DFT results

Compound	Symmetry	System	Functional	Remark	Result	measured
AuZn2Ga2	Ccc2	-0.5% equibiaxial strain in (010)	MACE-MPA-0 (machine-learned potential)	doubtful: it relaxed to a cell whose proportions differ from the given one's by over 8%	ΔE vs. the undeformed cell 0.207 meV/atom; direction-averaged in-plane stress σip (positive for tension) -0.368 GPa	-
LaFeS3	R3m	at 4.5 GPa	PBE	-	volume change -9.118 %	-
BAs	P63/mmc	-	GFN1-xTB (tight binding)	-	volume 17.2 A^3/atom	BAs (F-43m): volume = 13.63 Å³/atom (diffraction)
GeSi3	P-4m2	-	HSE06	-	theoretical Eg^dir 1.232 eV	-